Simulation summary

Hf2NbVN4 (space group Cm) by r2SCAN+SOC => D(E) averaged from about 0.4 eV below to about 0.4 eV above EF 0.249 states/eV per atom
orthorhombic LiAuSe (space group #63) by HSE06 => V/N 25.2 Å3/atom
tetragonal MnFeSi2 (space group #123) by OFR2 => formation energy -0.38 eV atom⁻¹
C14H6Mn2O6 (space group P-1), at 3 GPa by LDA+U (remark: doubtful) => directionally averaged hole effective mass (harmonic mean) 7.407 m_e
trigonal Ca2AsI (space group #156), +1.12% shear strain between [0001] and [1-100] by PBEsol (remark: doubtful) => directionally averaged hole effective mass (harmonic mean) 0.999 m_e
tetragonal CaRhCoP2 (space group #119) by PBEsol => second-order elastic constant C13 86.88 GPa, second-order elastic constant C33 235.9 GPa, second-order elastic constant C44 90.32 GPa, largest local magnetic moment (spin contribution) 0.441 μB, Poisson's ratio from the Hill-averaged bulk and shear moduli 0.246, polycrystalline longitudinal sound velocity 6.232 km/s
WMnFeAl (space group F-43m) by MACE-MPA-0 (machine-learned potential) => formation energy -0.22 eV atom⁻¹
trigonal Ca3Zn2Ga (space group #164), +0.5% biaxial strain in the (10-10) plane by WC => D(E) averaged from about 0.4 eV below to about 0.4 eV above EF 0.568 states/eV per atom
tetragonal Au2AgIn (space group #139) by rSCAN => formation energy -0.15 eV atom⁻¹
orthorhombic GaAlNBi (space group #31) by rev-vdW-DF2 => V/N 19.9 Å3/atom
Ca3AsClBr2 (space group P4/mmm) by SCAN => average electron effective mass 0.41 m_e
Cu2ZnZrSSe3 (space group P1) by PBEsol => formation energy -0.65 eV atom⁻¹
monoclinic nickel(II) pyrovanadate (space group #15) by r2SCAN+rVV10 (remark: not the ground state) => V/N 12.9 Å3/atom; vs experiment: Ni2V2O7 (P21/c): volume 11.33 Å³/atom (diffraction)
orthorhombic C2N2S2Se (space group #62), +3.6% biaxial strain in the (001) plane by rVV10 => V/N 19.8 Å3/atom; vs experiment: unstrained C2N2S2Se (Pnma): volume 20.37 Å³/atom (diffraction)
trigonal Nb2ZrSeTe5 (space group #156), -1.2% biaxial strain in the (0001) plane by rev-vdW-DF2 => theoretical bandgap 0.00 eV
trigonal Cd6Ni2Pt (space group #164) by LDA => D(E) averaged from about 0.2 eV below to about 0.2 eV above EF 0.469 states/eV per atom